Computed values

Compound; Symmetry; System; experiment; Theory; Result
CdBeSe2; Pna21; -; -; AMSET without the carriers' screening of phonons (r2SCAN's bands fitted to HSE06's, with spin-orbit coupling); "electron mobility at 600 K (AMSET) 78 cm²/(V s); AMSET-calculated power factor (PF) at 600 K, maximised over electron concentration 3.7 μW/(cm K²); thermoelectric power from AMSET for 10¹⁹ electrons/cm³ at 600 K -190 μV K⁻¹; peak n-type ZT at 600 K with an assumed lattice thermal conductivity 0.19; AMSET electron mobility along the second-best axis at 600 K 82 cm²/(V s); intrinsic electron–polar-phonon scattering rate at 600 K 102.3 per ps"
LaMg3Ir; P21/m; -; -; DFT-r2SCAN; "intermediate-to-maximum principal plasma frequency ratio 0.78; solar absorptivity of a planar surface 36 %; visible light transmission (VLT) at 10 nm film thickness 26 %; plasmonic figure of merit −ε′/ε″ at 633 nm 0.38; R at 633 nm 62 %; reflectance difference between polarizations at 633 nm 6 points"
NaInP2Se6; P-31c; -; -; DFT-r2SCAN; "volumetric mass density 4.20 g/cm3; signed distance to the hull of all other phases (positive above) -25 meV per atom; atomisation energy per atom 3.07 eV/atom"
MnVSbO6; Pbcn; -; -; r2SCAN+U; theoretical smallest valence-to-conduction band separation at the same k-point 1.49 eV
La(IO3)3; Cc; -; -; DFT-r2SCAN; net magnetization 0.00 Bohr magnetons per atom
Sr2Ga2TaSbO10; P-1; -; -; Meep, on r2SCAN with the gap of HSE06; "extinction ratio of the wire grid at 193 nm 13.1 dB; WGP transmission T (λ = 193 nm) 42 %"
LiZr2Rh3; P-3m1; -; -; DFT-r2SCAN; minimum eigenvalue of the electron-phonon resistivity tensor ρe-ph at 300 K 10.20 uOhm cm
Mo2Be; I4/mcm; (211) surface; -; DFT-r2SCAN; specific surface energy 3.16 J m⁻²
SrNi2As2; I4/mmm; (103) face, spin-paired calculation; -; DFT-r2SCAN; specific surface energy 0.61 J m⁻²
Ba3Cu4Sb4; C2/m; -; -; Ziman's formula (on r2SCAN's electron-phonon coupling, with PBEsol's spin-orbit correction); temperature coefficient of the phonon-limited resistivity at 300 K (r2SCAN, with any spin-orbit correction) 0.340 % per K
La2In3Bi3; Pmmm; -; -; r2SCAN+rVV10; "intermediate-to-maximum principal plasma frequency ratio 0.87; solar absorptivity of a planar surface 28 %; visible light transmission (VLT) at 10 nm film thickness 25 %; plasmonic figure of merit −ε′/ε″ at 633 nm 0.72; R at 633 nm 69 %; reflectance difference between polarizations at 633 nm 8 points"
Cu2BeGeTe4; I-4; -; -; DFT-HSE06; net magnetization 0.00 Bohr magnetons per atom
Rb2TiTeO6; R3; -; -; a model fitted to full electron-phonon transport (PBEsol, on bands fitted to HSE06's, with spin-orbit coupling); maximum p-type power factor (direction-averaged, from a model fitted to full matrix elements) 1.0 μW/(cm K²)
BaLaF5; C2/c; (110) surface; -; DFT-r2SCAN; specific surface energy 0.50 J m⁻²
CaNb2O4; Pbcm; -; -; DFT-HSE06; "theoretical smallest valence-to-conduction band separation at the same k-point 2.40 eV; theoretical band gap including spin-orbit coupling 2.14 eV; volumetric mass density 5.52 g/cm3; signed distance to the hull of all other phases (positive above) 18 meV per atom"
BiSbTeSe2; R3m; -; BiSbTeSe2 (alloy, R-3m): band gap 0.16 eV (300 K, onset of infrared transmittance); HSE06+D3; "theoretical smallest valence-to-conduction band separation at the same k-point 0.52 eV; volumetric mass density 7.35 g/cm3; signed distance to the hull of all other phases (positive above) -3 meV per atom"
HfS2I2; C2/m; -; -; r2SCAN+D4; K0 16 GPa
ScNiCu2; I4/mmm; -; -; phonons alone in r2SCAN, at 300 K; "r2SCAN electron mean free path at 300 K, including any spin-orbit correction 13.7 nm; phonon-limited electrical resistivity at 300 K 11.37 uOhm cm"
ErNiSn; Pnma; (210) face, spin-paired calculation; -; DFT-r2SCAN; specific surface energy 1.33 J m⁻²
Ba10Bi4O3; I4/mmm; -; -; r2SCAN+rVV10; "volumetric mass density 6.52 g/cm3; signed distance to the hull of all other phases (positive above) 20 meV per atom; atomisation energy per atom 4.15 eV/atom; density of states at the Fermi level 0.44 per eV per atom"
HgGa4As4Se; Imm2; -; -; r2SCAN+rVV10; "shear modulus 38 GPa; Young's modulus of elasticity 95 GPa"
Ti3GaC4; Pm-3m; -; -; anisotropic Eliashberg theory in r2SCAN; superconducting transition temperature from anisotropic Eliashberg theory in r2SCAN, including any correction for spin-orbit coupling 1.2 K
La4Cu3Sb8; I-42m; -; -; DFT-r2SCAN; "width of the photon-energy range with indefinite permittivity 0.42 eV; C* (CIE L*C*h) 1; lightness in CIE L*a*b* colour space 71.2; colour coordinate a* 0.00; CIELAB b* -1; minimum plasma energy over polarizations 1.45 eV"
wadeite (K2ZrSi3O9); -; -; -; DFT-r2SCAN; "shear modulus 41 GPa; Young's modulus of elasticity 103 GPa"